Sn on the Ge site (Sn_Ge) in B20 RuGe in P213, No. 198 (25% Sn) was studied in DFT-HSE06, where its calculated max. energy gap near EF equals 0.509 eV and its calculated HOMO-LUMO gap equals 0.509 eV. In experiments on undoped RuGe (B20 cubic, P213), the band gap is 0.15 eV (ceramic, electrical resistivity).